Simulation summary

hcp lanthanum metal in P63/mmc, No. 194, -2.25% biaxial strain in the (10-10) plane, other dimensions held
functional: revTPSS
density of states within about 0.2 eV of the Fermi level: 1.754 states/eV per atom

rock-salt ZrC in Fm-3m, at 6 GPa
functional: r2SCAN meta-GGA
phonon-limited resistivity at 300 K: 16.3 μΩ cm
experiment: ZrC (Fm-3m) at ambient pressure: resistivity 42 μΩ cm (298 K)

calcite CaCO3 in R-3c, +1.6% biaxial strain in the (0001) plane
functional: PW91
volume: 12.7 Å³/atom
experiment: unstrained CaCO3 (R-3c): volume 12.27 Å³/atom (diffraction)

rock-salt SrSe in Fm-3m, at 2 GPa
functional: DFT (PBE)
volume: 29.9 Å³/atom
experiment: SrSe (Fm-3m) at ambient pressure: volume 30.23 Å³/atom (diffraction)

TaNb in Pm-3m
functional: PW91
density of states within about 0.2 eV of the Fermi level: 1.521 states/eV per atom
mean Fermi velocity: 5.204 10⁵ m/s
shear modulus (Hill average): 46.18 GPa
Young's modulus (Hill average): 127.9 GPa
elastic constant C11: 256.7 GPa
elastic constant C12: 149.1 GPa

CdMg2 in Cmcm, No. 63
functional: DFT (PBE)
density of states within about 0.4 eV of the Fermi level: 0.307 states/eV per atom
energy of mixing from Cd and Mg in the P63/mmc structure: -80.74 meV/atom

zinc blende beryllium sulphide in F-43m, No. 216
functional: DFT-LDA
mean electron mass: 0.36 m_e

Cu3Au-type Ag3Au
functional: DFT (PBEsol)
density of states within about 0.2 eV of the Fermi level: 0.307 states/eV per atom
shear modulus (Hill average): 35.86 GPa
Young's modulus (Hill average): 98.65 GPa
elastic constant C11: 159.0 GPa
elastic constant C12: 118.5 GPa
elastic constant C44: 52.56 GPa

galena (PbS) in Fm-3m
functional: DFT-LDA
shear modulus (Hill average): 34.90 GPa
Young's modulus (Hill average): 88.85 GPa
elastic constant C11: 163.6 GPa
elastic constant C12: 15.97 GPa
elastic constant C44: 20.03 GPa
Poisson's ratio (Hill average): 0.273
experiment: shear modulus 31.9 GPa (295 K, Voigt-Reuss-Hill average of measured elastic constants), Young's modulus 70.2 GPa (rock salt, ultrasonic sound velocity), C11 124 GPa, C12 28.9 GPa (galena, 298 K), C44 25 GPa (single crystal), Poisson's ratio 0.27 (cubic, polycrystal, 293 K)

Ag2Mo in Immm, No. 71
functional: MS2
remark: doubtful: it includes the strain energy of another functional's geometry
energy of formation: 0.62 eV/atom

B3NP2 in Imm2, No. 44
functional: DFT (PBE)
volume: 9.7 Å³/atom

layered lithium cobaltate, +2.4% biaxial strain in the (0001) plane
functional: DFT (PBEsol)
volume: 8.1 Å³/atom
experiment: unstrained LiCoO2 (R-3m): volume 8.04 Å³/atom (298 K, diffraction)

TiNiSi in F-43m, +2.4% uniaxial strain along [001], other dimensions held
functional: GW (G0W0 from PBE)
computed smallest direct gap: 2.025 eV

Hg2SeTe in R3m, No. 160
functional: r2SCAN meta-GGA
computed band gap: 0.00 eV

AgAuI2 in I4/mcm, No. 140
functional: r2SCAN meta-GGA
energy of formation: 0.06 eV/atom

diberyllium carbide in Fm-3m, No. 225
functional: DFT (PBE)
computed smallest direct gap: 4.161 eV